First-principles data

Crystal & Symmetry & Method & Remark & Mean electron mass [m_e] & expt. \\
\hline
InGaP$_{2}$ & P3m1 & GLLB-SC & - & 0.19 & InGaP2 (alloy, F-43m): electron mass 0.092 m_e (film, optically detected cyclotron resonance) \\
Ba$_{2}$SnTe$_{3}$ & C2/c & DFT-LDA & doubtful & 0.51 & - \\